Calculated properties

[r²SCAN+rVV10] marcasite-type ruthenium diantimonide, (101)-oriented surface: surface energy per unit area = 1.38 J m-2
[HSE06] Mg3Te2I2 (space group P-4m2): calculated smallest direct band-gap energy Eg,dir = 3.80 eV
[r²SCAN+rVV10] rhombohedral thorium nitride chloride (space group R-3m, #166): net magnetization = 0.00 μ_B/atom
[r2SCAN] Ca2(PO4)I (space group Pbcm), gap: G0W0, wavelength: 589, thickness: 500: calculated EP at the smallest direct gap = 0.01 eV
[r2SCAN] tetragonal B4LuRu4 (space group I41/acd, #142): V/N = 11.4 Å³ per atom; vs expt.: volume = 11.43 Å³/atom (diffraction)
[r²SCAN+rVV10] Cd2Sb2O7 (space group Imma): mass density = 7.11 g/cm³, decomposition energy (negative if stable) = 12 meV per atom, cohesion energy = 4.16 eV per atom
[r2SCAN] trigonal CaLi2O2 (space group P-3m1, #164): V/N = 10.4 Å³ per atom
[r²SCAN+U ΔSCF] rhombohedral B6BrK3O10 (space group R3m, #160): Stokes shift of the Eu²⁺ emission = 0.37 eV, energy separation from the Eu²⁺ 5d level up to the CBM = 1.51 eV